When RuRhCo6 (space group Pmm2, No. 25) is calculated with MACE-MPA-0 (machine-learned potential), the volume per atom is 12 Å³ per atom.
We ran r²SCAN on ordered Al0.25Ga0.75N (space group Pmm2, No. 25) and found that its volume per atom is 11 Å³ per atom.
When NbSe2 (space group P63/mmc) is calculated with rev-vdW-DF2, the volume per atom is 21 Å³ per atom. In the lab, NbSe2 (P-6m2) shows a volume of 22.24 Å³/atom (diffraction).
When BeHg4Se3S2 (space group Imm2) (at 2 GPa) is calculated with r²SCAN, the volume per atom is 25 Å³ per atom.
We ran MACE-MPA-0 (machine-learned potential) on KRb2Ag3O6 (space group C2/m, No. 12) (C2/m order with 33% unlike pairs) and found that its volume per atom is 18 Å³ per atom.
When TlCrF6 (space group R-3, No. 148) is calculated with GGA-PBEsol, the volume per atom is 14 Å³ per atom.
We ran SOGGA on ordered Ba0.5Sr0.5Co2P4 (space group P4/mmm, No. 123) (at 6 GPa) and found that its volume per atom is 16 Å³ per atom.
We ran GGA-PBEsol on Sc3RhCo2Ge3 (space group Amm2) and found that its volume per atom is 15 Å³ per atom.
We ran r²SCAN on SnSiO4 (space group P321) and found that its volume per atom is 19 Å³ per atom.
When Sr2Ag2MgO2Se2 (space group I4/mmm, No. 139) is calculated with r²SCAN, the volume per atom is 18 Å³ per atom.
When W5Al (space group C2/m, No. 12) is calculated with PET-OMat-S (machine-learned potential), the volume per atom is 16 Å³ per atom.
When Mo3Pt2NiSi3 (space group P3m1) is calculated with r²SCAN, the volume per atom is 16 Å³ per atom.